We ran r2SCAN+SOC on monoclinic ScOF (P21/c) and found that its V/N is 11.4 Å³/atom. In the lab, it shows a volume of 11.46 Å³/atom (diffraction).
When wurtzite CdTe (P63mc) (uniaxial [0001] strain of +1%) is calculated with r2SCAN, the V/N is 35.4 Å³/atom. In the lab, unstrained CdTe (F-43m) shows a volume of 34.01 Å³/atom (diffraction).
We ran PBEsol on ZrGeO4 (Cmmm) ((001) in-plane biaxial strain of +1.5%) and found that its V/N is 11.3 Å³/atom. Measurements on unstrained ZrGeO4 (I41/a) find a volume of 10.41 Å³/atom (diffraction).
We ran PBEsol on 6H-SiC (P63mc) (+0.8% biaxial strain in the (0001) plane) and found that its V/N is 10.5 Å³/atom. Measurements on unstrained SiC (6-layer polytype, P63mc) find a volume of 10.36 Å³/atom (diffraction).
We ran LDA on Sn4PdCo2 (R-3m) and found that its V/N is 18.1 Å³/atom.
We ran WC on HgCdMg2Te4 (P3m1) and found that its V/N is 33.8 Å³/atom.
When CdHgC4N4S4 (I-4) (uniaxial [100] strain of +1.5%) is calculated with r2SCAN, the V/N is 20.5 Å³/atom.
When MnFe2Si (Fm-3m) is calculated with MS0, the V/N is 10.5 Å³/atom. As measured, MnFe2Si (Fm-3m) has a volume of 10.92 Å³/atom (diffraction).
We ran HSE06 on Au3NbSe3Te (R3m) and found that its V/N is 29.0 Å³/atom.
We ran PET-OMAD-S (machine-learned potential) on ZnHg2Mg3S6 (P3m1) and found that its V/N is 22.9 Å³/atom.
We ran r2SCAN+rVV10 on MnSi2 (I4/mcm) and found that its V/N is 12.2 Å³/atom.
We ran r2SCAN on RaLi4Sb2 (R-3m) and found that its V/N is 25.8 Å³/atom.
When TaNbWMo (I4/mmm) is calculated with LDA, the V/N is 16.1 Å³/atom.
When ZnMg3O4 (Pmmm) ((001) in-plane biaxial strain of -1.2%) is calculated with r2SCAN, the V/N is 9.2 Å³/atom.
When ScO2 (P-1) is calculated with r2SCAN, the V/N is 10.9 Å³/atom.
We ran PET-OMat-S (machine-learned potential) on Cu2ZrSc3 (P4/mmm) ((001) in-plane biaxial strain of +1.2%) and found that its V/N is 19.5 Å³/atom.
We ran revTPSS on TaAu3Al2 (P4/mmm) and found that its V/N is 16.2 Å³/atom.
When Ir3Cu (Cmmm) (uniaxial [100] strain of +2.4%) is calculated with optB88-vdW, the V/N is 14.3 Å³/atom.
When HfMo2Si2C5 (P3m1) is calculated with PBEsol, the V/N is 12.2 Å³/atom.
When half-Heusler AlLiGe is calculated with PET-OMAD-S (machine-learned potential), the V/N is 17.6 Å³/atom. In experiments on it, the volume is 17.81 Å³/atom (293 K, diffraction).
We ran PBEsol on KRhSe2 (R-3m) and found that its V/N is 22.3 Å³/atom.
When HfNBr (Pmmn) is calculated with rVV10, the V/N is 21.5 Å³/atom. In experiments on it, the volume is 21.12 Å³/atom (diffraction).
We ran optB88-vdW on In3AlS4Se2 (Cm) and found that its V/N is 29.4 Å³/atom.
When orthorhombic NiSi (Pnma) (uniaxial [010] strain of +2.25%) is calculated with rev-vdW-DF2, the V/N is 12.2 Å³/atom. In the lab, unstrained NiSi (Pnma) shows a volume of 12.09 Å³/atom (diffraction).